Computed values

compound & symmetry & case & measured & theory & remark & result \\
\hline
BiAlO3 & R3m & - & - & DFT-PBE & - & formation enthalpy -2.0 eV atom⁻¹ \\
MgZnO2 & Pmmn & +3.6% uniaxial strain along [001] & - & rigid-ion Morse (force field) & - & ΔE vs. the undeformed cell 9.359 meV per atom; σ (uniaxial, tension positive) 8.717 GPa \\
Sr2HfZrO6 & P21/c & +1.6% biaxial strain in the (001) plane & - & HSE06@PBE & - & theoretical Eg (direct) 5.619 eV \\
V4Co6BGe6 & P-31m & - & - & DFT-PBE & - & maximum spin magnetic moment on a single atom 0.890 μB \\
ordered HgS0.5Se0.5 & Cm & - & - & DFT-PBEsol & - & volume 27 Å³ per atom \\
MnCo3PbSn3 & R3 & - & - & MACE-MPA-0 (machine-learned potential) & - & volume 17 Å³ per atom \\
W2GeSi3 & Cmmm & -1% uniaxial strain along [100] & - & DFT-PBEsol & - & density of electronic states g(E) within roughly 0.4 eV on either side of the Fermi level 0.165 states/eV per atom; ΔE vs. the undeformed cell 1.549 meV per atom; σ (uniaxial, tension positive) -3.741 GPa \\
diamond-cubic germanium & Fd-3m & - & shear modulus 54.8 GPa, Young's modulus 129 GPa, C11 128.53 GPa (single crystal, 293 K, high purity), C12 48.26 GPa (diamond, single crystal, 298 K, adiabatic), C44 68.3 GPa (diamond, 298 K, ultrasound) & DFT-r2SCAN & - & GH 54.09 GPa; modulus of elasticity (Hill average) 129.4 GPa; C11 125.3 GPa; C12 43.83 GPa; C44 65.39 GPa \\
tin(II) iodide & - & freestanding sheet & - & PBE+D3 & - & electron affinity χ 3.8 eV \\
wurtzite ZnO & P63mc & at 10 GPa & ZnO (P63mc) at ambient pressure: volume 11.90 Å³/atom (293 K, diffraction) & DFT-PBE & - & volume 12 Å³ per atom \\
GaIn6P7 & R3m & -0.8% biaxial strain in the (0001) plane & - & DFT-PBEsol & - & volume 24 Å³ per atom \\
TaRhIr2 & P4/mmm & - & - & WC & - & density of electronic states g(E) within roughly 0.2 eV on either side of the Fermi level 0.399 states/eV per atom; Fermi-surface average of vF 6.028 10⁵ m/s \\
NaAg3I4 & P-43m & -1.5% biaxial strain in the (001) plane & - & PET-MAD-S 1.6 (machine-learned potential) & - & ΔE vs. the undeformed cell 0.388 meV per atom; average in-plane normal stress (+ tensile, − compressive) -0.127 GPa \\
Pb2ZrHfO6 & Amm2 & - & - & DFT-PBEsol & doubtful: it includes the strain energy of another functional's geometry & formation enthalpy -2.5 eV atom⁻¹ \\
scheelite-type SrMoO4 & I41/a & - & - & r²SCAN+rVV10 & - & theoretical Eg (direct) 4.140 eV \\
cubic sodium tungstate & - & +1.6% biaxial strain in the (001) plane & - & DFT-PBEsol & - & electron effective mass 0.55 m₀ \\
GeBi4Te7 & P-3m1 & - & band gap 0.17 eV (layered, alternating Bi2Te3 quintuple and GeBi2Te4 septuple layers, PbBi4Te7 type, single crystal, 23 K, ARPES) & DFT-PBE & - & theoretical band gap 0.4 eV \\
WTe2 & - & sheet, +2% biaxial strain in its plane & - & MACE-MPA-0 (machine-learned potential) & - & lowest q = 0 optical phonon frequency ν_opt (minus sign if imaginary) 111.5 cm-1 \\
Ba4NiRe2O12 & R3m & - & - & PBE+U & - & volume 15 Å³ per atom \\
In2As2AlP5 & R3m & - & - & DFT-PBEsol & - & formation enthalpy 0.0 eV atom⁻¹ \\
ordered Ge0.5Si0.5O2 & C2 & -1.5% uniaxial strain along [001] & - & DFT-PBEsol & - & distance from Si to its farthest first-shell neighbor 1.628 Å \\
La2CoHfO6 & P4/mmm & - & - & PET-OMat-S (machine-learned potential) & - & lowest q = 0 optical phonon frequency ν_opt (minus sign if imaginary) -103.4 cm-1 \\
Sr2IrNiO6 & I4/m & - & - & optB88-vdW & - & magnetic moment per atom 0.4 μB per atom \\
BaSrTi2O6 & P4/mmm & -3% biaxial strain in the (110) plane & BaSrTi2O6 (alloy, Pm-3m): smallest direct gap 3.96 eV (film, optical transmittance) & optB88-vdW & - & theoretical Eg (direct) 1.875 eV \\
ZnHgSTe & P3m1 & - & - & DFT-PBE & - & lowest q = 0 optical phonon frequency ν_opt (minus sign if imaginary) 31.37 cm-1 \\
Ti3VO8 & C2/m & - & - & DFT-PBEsol & - & formation enthalpy -2.9 eV atom⁻¹ \\
ordered Mo0.5W0.5S3 & P4mm & - & - & DFT-PBE & - & volumetric mass density 2.944 g/cm^3; mean nearest-neighbour distance 2.221 Å; unit-cell parameter a 6.355 Å; mean first-shell distance at the S site 2.285 Å \\
Al3NO3 & R-3m & +2% uniaxial strain along [0001] & - & TASK & - & theoretical Eg (direct) 6.238 eV \\
AuCu3 & P-6m2 & - & AuCu3 (phase not stated): formation enthalpy -27.5 kJ/mol, or -0.0712 eV/atom (298 K) & AM05 & - & formation enthalpy 0.1 eV atom⁻¹ \\
Nb2CN & Pmm2 & - & - & SevenNet-l3i5 (machine-learned potential) & - & lowest q = 0 optical phonon frequency ν_opt (minus sign if imaginary) 145.6 cm-1 \\
gamma′-Ni2Fe2N & - & - & - & DFT-r2SCAN & - & volume 11 Å³ per atom \\
alpha-gallium oxide & R-3c & +1.2% uniaxial strain along [11-20] & Ga2O3 (alpha (corundum, rhombohedral), R-3c): electron mass 0.297 m_e (film, in the basal plane, infrared ellipsometry) & vdW-DF-cx & - & electron effective mass 0.22 m₀ \\